First-principles data

Compound; Symmetry; System; Functional; Remark; Result; measured
Li2PdIn; F-43m; ε_[111] = +0.75%, uniaxial; DFT-PBEsol; -; "average DOS within approximately ±0.2 eV of the Fermi level 0.369 states/eV per atom; avg. Fermi velocity v_F 8.868 10⁵ m/s; energy difference ΔE with respect to the unstrained lattice 0.207 meV per atom; uniaxial stress (tension positive) 0.742 GPa"; -
BaPd2PSb; P4mm; (001) in-plane biaxial strain of +1%; MACE-MPA-0 (machine-learned potential); -; atomic volume 24 Å³/atom; -
FePd3B4; Pm; -; PET-OMat-S (machine-learned potential); -; wavenumber of the lowest-lying optical phonon at the Brillouin zone centre (negative if imaginary) 95.10 cm-1; -
SnWO5; Pmm2; -; DFT-PBE; doubtful; hole effective mass (harmonic mean over directions) 1.860 m₀; -
Zn2SeTe; P3m1; -3.6% uniaxial strain along [0001]; Stillinger-Weber (force field); -; atomic volume 25 Å³/atom; -
InAlO3; R3c; -; DFT (LDA); doubtful; hole effective mass (harmonic mean over directions) 2.550 m₀; -
La2RuVO6; P4/mmm; pressure: 2.5 GPa; DFT-PBE; -; DOS spin polarization near E_F 65.47 %; -
HfN; P63/mmc; -; DFT-PBE; doubtful; avg. Fermi velocity v_F 4.945 10⁵ m/s; -
Mo2PS2; R-3m; pressure: 1.5 GPa; DFT (LDA); -; average DOS within approximately ±0.2 eV of the Fermi level 0.653 states/eV per atom; -
Nb2AsP; Imm2; -; vdW-DF-cx; doubtful: it includes the strain energy of another functional's geometry; heat of formation -0.9 eV atom⁻¹; -
Sr2Nb2O7 (strontium pyroniobate); Cmc21; -; DFT-r2SCAN; -; "unit-cell edge length a 3.965 Å; lattice constant b 26.90 Å; lattice constant c 5.736 Å; mass per unit volume 5.136 g cm⁻³; mean nearest-neighbour (NN) spacing 2.013 Å; shortest center-to-vertex distance in the Nb coordination polyhedron 1.821 Å"; a = 3.933, b = 26.726, c = 5.683 Å (diffraction, on the paper's own axes), density 5.206 g/cm³ (from XRD lattice parameters)
InAlAsSb; Pmm2; lattice fixed to that of InAlPSb; DFT-PBE; -; incompressibility 64 GPa; -
Ge2SSe; Pmn21; (010) in-plane biaxial strain of -1.2%; rev-vdW-DF2; doubtful; hole effective mass (harmonic mean over directions) 0.259 m₀; -
Mo2Se3Te; P3m1; (0001) in-plane biaxial strain of -2.4%; PBE+D3(BJ); -; strain along the (0001) plane normal 1.043 %; -
CsNiCl3-type cesium cadmium bromide; -; ε_[11-20] = +2%, uniaxial; PET-OMAD-S (machine-learned potential); -; "energy difference ΔE with respect to the unstrained lattice 0.840 meV per atom; uniaxial stress (tension positive) 0.384 GPa"; -
Ta4NbN5; P-6m2; -; TPSS; -; average DOS within approximately ±0.2 eV of the Fermi level 0.035 states/eV per atom; -
body-centered cubic molybdenum; -; -; DFT-PBEsol; -; atomic volume 15 Å³/atom; volume 15.58 Å³/atom (diffraction)
Sc2InGaO6; R3; ε_[11-20] = -2.25%, uniaxial; DFT-r2SCAN; -; calculated bandgap energy 3.8 eV; -
AgGaOTe; R3m; -; DFT-PBEsol; -; average DOS within approximately ±0.2 eV of the Fermi level 0.288 states/eV per atom; -
MnCo3; P-6m2; -; MACE-MPA-0 (machine-learned potential); without LO-TO splitting; ω_max(Γ) 188 cm-1; -
HfSSe; R3m; ε_[1-100] = +2.4%, uniaxial; r2SCAN+D3(BJ); -; "energy difference ΔE with respect to the unstrained lattice 5.315 meV per atom; uniaxial stress (tension positive) 3.107 GPa"; -
WS2 (tungsten disulfide); R-3m; -; r2SCAN+rVV10; doubtful: it includes the strain energy of another functional's geometry; heat of formation -0.7 eV atom⁻¹; WS2 (P63/mmc): formation enthalpy -259.4 kJ/mol (thermochemical tables)
In2TeS; R-3m; pressure: 1 GPa; DFT-PBEsol; -; "average DOS within approximately ±0.2 eV of the Fermi level 0.458 states/eV per atom; avg. Fermi velocity v_F 7.712 10⁵ m/s"; -
nitratine (NaNO3); R-3c; +0.75% shear strain between [0001] and [11-20]; HSE06@PBE; -; calculated minimum direct band gap 5.501 eV; -
YFe6Ga6; Immm; -; DFT (LDA); -; calculated bandgap energy 0.0 eV; -
ThCr2Si2-type BaCo2As2; I4/mmm; FM ordering; DFT-PBE; -; magnetic moment per atom 0.2 μ_B/atom; -
CoPtCu; P3m1; -; PW91; doubtful: it includes the strain energy of another functional's geometry; heat of formation 0.1 eV atom⁻¹; -
Ti; P6/mmm; +1.6% biaxial strain in the (11-20) plane; EAM (force field); -; wavenumber of the lowest-lying optical phonon at the Brillouin zone centre (negative if imaginary) -81.48 cm-1; -
VFeCoGe; F-43m; -2.25% uniaxial strain along [111], other dimensions held; DFT-PBEsol; -; "average DOS within approximately ±0.2 eV of the Fermi level 0.530 states/eV per atom; avg. Fermi velocity v_F 1.868 10⁵ m/s; DOS spin polarization near E_F 78.96 %; highest spin moment of any atom 1.089 μB"; -
CdSnO3 (cadmium metastannate); C2/m; ε_[010] = +2.4%, uniaxial; DFT-r2SCAN; -; "d_max from Sn to its first coordination shell 2.286 Å; mean ε_trans -0.777 %"; -
MgZnSi2O6; R3; -; PW91; -; hole effective mass (harmonic mean over directions) 2.234 m₀; -
Cs2ZnS2; Ibam; +4.5% biaxial strain in the (001) plane; SevenNet-l3i5 (machine-learned potential); -; "energy difference ΔE with respect to the unstrained lattice 11.20 meV per atom; average in-plane stress (tensile positive) 1.068 GPa"; -